compound; space group; case; functional; remark; result; experiment
Al3B5N8; Pmm2; -; PBE0; -; calculated energy band gap 4.92 eV; -
Mo2TiNbN4; Pmmm; -; LDA; -; density of states within about 0.2 eV of the Fermi energy 0.589 states/eV per atom; -
antimony trioxide; P-3m1; -; HSE06@PBE; -; calculated direct band gap 1.516 eV; Sb2O3 (orthorhombic, Pccn): optical gap 3.3 eV
Al4GaInN6; Cm; -2.25% axial strain along [100] at fixed cross-section; PBE; -; calculated energy band gap 2.62 eV; -
ZrW3Se8; Pmm2; -; PBEsol; -; density of states within about 0.4 eV of the Fermi energy 0.323 states/eV per atom; -
AlYLa2O6; P3m1; fixed La2YScO6 cell; PBE; -; "average nearest-neighbour interatomic distance 2.240 Å; mean Al-site bond distance (CN = 4) 2.096 Å"; -
W2NCl8; P-1; +1% biaxial strain in the (001) plane; PBE; doubtful; density of states within about 0.4 eV of the Fermi energy 0.413 states/eV per atom; -
NiCoWMn; Fmmm; ε_biax = -0.75% in the (001) plane; vdW-DF-cx; -; DOS(EF) 1.337 states/eV per atom; -
ZrSi2N4; Pm; +2% uniaxial strain along [100], other dimensions held; GFN1-xTB (tight binding); -; "strain-induced change in total energy 2.472 meV per atom; longitudinal stress in uniaxial tension (+) or compression (−) 3.346 GPa"; -
NbTiN2; P4/mmm; -; PBE; -; average volume per atom 10.2 A^3/atom; -
lanthanum yttrium oxide; P3m1; -; PBEsol; -; "a-axis lattice constant 3.779 Å; cell length c 5.912 Å; volumetric mass density 6.263 g cm⁻³; average nearest-neighbour interatomic distance 2.308 Å"; -
Hf2SiN4; Cc; -; LDA; -; hole effective mass (harmonic mean over directions) 2.462 m0; -
lead iron tantalate; Fm-3m; ferromagnetic; vdW-DF; doubtful: it includes the strain energy of another functional's geometry; formation enthalpy -2.04 eV atom⁻¹; -
WCrN2; P-3m1; -; SCAN; doubtful; average volume per atom 9.1 A^3/atom; -
ordered Si0.5Ge0.5; Pmma; ε_biax = -2% in the (010) plane; PET-OMAD-S (machine-learned potential); without LO-TO splitting; maximum zone-center phonon frequency (no LO-TO splitting) 500 1/cm; Si0.5Ge0.5 (diamond-type random alloy, Fd-3m): highest zone-centre phonon 490 cm⁻¹ (film, 300 K, Raman scattering)
PbBaP; P-6m2; -; PBE; -; minimum optical phonon frequency ω_min at the Γ point (imaginary modes negative) 58.69 1/cm; -